Co2OF3 (space group Cmcm)
functional: r²SCAN+U
atomic volume: 11.1 Å³ per atom

Rh$_{2}$Co$_{3}$Se$_{8}$ (space group #12)
functional: r²SCAN
Fermi-level density of states: 0.32 per eV per atom

Zn$_{4}$CoZr (space group #51)
functional: r²SCAN
minimum cobalt–zinc bond distance d$_{min}$: 2.32 Å
minimum zirconium–cobalt bond distance d$_{min}$: 2.42 Å
nearest-neighbour Zn–Zn distance: 2.54 Å

L12 Rh$_{3}$Nb
functional: r²SCAN
C$_{abs}$/V of a small sphere in water (400–700 nm): 5.7 μm²/μm³
C$_{abs}$/V of a small sphere in water (700–1350 nm): 2.6 μm²/μm³

RhLaSbO$_{6}$ (space group #149)
functional: HSE
computed energy gap: 1.71 eV

Ti2NiPd (space group Pm)
functional: r²SCAN
magnitude of e²qQ/h at the Pd site: 14.4 MHz
highest-frequency Pd NQR line: 4.02 MHz

AgCsTe$_{3}$ (space group #15)
functional: r²SCAN+rVV10
computed energy gap: 0.38 eV

Ga$_{2}$Zn$_{3}$Te$_{6}$ (space group #5)
functional: r²SCAN+rVV10
bulk modulus B: 41 GPa

La3YNi2 (space group C2/m)
functional: r²SCAN
nearest-neighbour Ni–Ni distance: 2.60 Å
minimum lanthanum–nickel bond distance d$_{min}$: 2.76 Å
minimum yttrium–nickel bond distance d$_{min}$: 2.81 Å

CoSnB$_{2}$O$_{6}$ (space group #148)
functional: r²SCAN+U
net magnetization: 0.36 T
measured: saturation moment per atom = 0.213 μB (powder, in a saturating field, 1.8 K, saturation magnetization in fields up to 14 T)

Zn$_{4}$Au$_{3}$AgSr$_{2}$ (space group #115)
functional: r²SCAN
unscreened Drude plasma energy: 5.22 eV
smallest principal value of unscreened ħω_p: 4.24 eV
lowest plasmon energy: 8.56 eV
plasmonic figure of merit −ε′/ε″ at 633 nm: 0.98
fraction of incident sunlight absorbed by an opaque specimen: 25 %
T$_{vis}$ of a 10 nm film: 31 %

ZnAu$_{6}$Ti$_{2}$ (space group #12)
functional: r²SCAN
R(450 nm): 55 %
R(550 nm): 49 %
R(633 nm): 53 %
R(650 nm): 53 %

AgRb$_{3}$Ge$_{4}$ (space group #59)
functional: HSE
computed energy gap: 1.37 eV

TiZrMgSc (space group #99)
functional: r²SCAN
maximum sphere-projected spin moment: 0.37 μ_B

Ga$_{2}$NiHf (space group #63)
functional: r²SCAN
shear modulus G: 78.8 GPa
Young's modulus E: 201 GPa
lateral contraction ratio ν: 0.28
crystal density: 10.4 g cm⁻³
incompressibility K: 151 GPa
elastic anisotropy (universal index): 0.66

Ba$_{2}$H$_{3}$Cl (space group #164)
functional: r²SCAN
mean Bader atomic volume of barium: 26.6 Å^3
mean Bader atomic volume of hydrogen: 12.2 Å^3
mean Bader atomic volume of chlorine: 33.7 Å^3